Computed values

Compound  Symmetry  System  lab value  Theory  Remark  Result
Na2ZnGe2S6  Cc  -  -  r²SCANh  -  lattice constant a 7.306 Å; lattice constant b 12.369 Å; lattice constant c 11.526 Å; cell angle β 100.66 degrees
KIO4  I41/a  -  refractive index 1.6205 (tetragonal, at 589 nm)  HSEsol  of the electrons alone, at long wavelengths  refractive index 1.60; birefringence 0.0264
cristobalite-type BPO4  I-4  -  electronic permittivity 2.7 (tetragonal I-4, single crystal, in the basal plane, 300 K, FTIR reflectivity)  RPBE  -  electronic permittivity 2.57
cesium tin iodide CsSnI3  Pnma  -  volume 43.59 Å³/atom (300 K, diffraction)  rVV10  it relaxed far from the starting structure  volume 46.3 Å³ per atom
KZn4(BO3)3  P2/c  on the r2SCAN structure  -  LC-ωPBE  -  calculated least direct gap 10.41 eV
rhombohedral Bi2Te3  -  -  volume 33.87 Å³/atom (diffraction)  vdW-DF3-opt2  -  volume 34.9 Å³ per atom
rock-salt CsF  Fm-3m  -  a = 6.008 Å  revPBE  -  lattice constant a 6.284 Å
lead tantalum selenide PbTaSe2  P-6m2  -  Debye temperature 145 K (single crystal, calorimetric, low-temperature heat capacity)  optB86b-vdW  -  longitudinal speed of sound 3.17 km/s; transverse speed of sound 1.52 km/s; Debye temperature 151 K
CrF3  R-3c  -  -  r²SCAN+D4  -  volume 11.5 Å³ per atom
crednerite (CuMnO2)  -  -  bulk modulus 116 GPa (monoclinic distorted delafossite, powder, synchrotron XRD in diamond anvil cell)  BLYP, Reuss's bound, as under hydrostatic pressure  -  bulk modulus 62 GPa
Ba3Cr2O8  R-3m  -  -  PBE+D3  -  spin moment of Cr 0.72 μB
rock-salt CaSe  Fm-3m  -  zone-centre TO phonon 168 cm⁻¹  DFT-PBE  -  TO phonon at Γ 169 cm⁻¹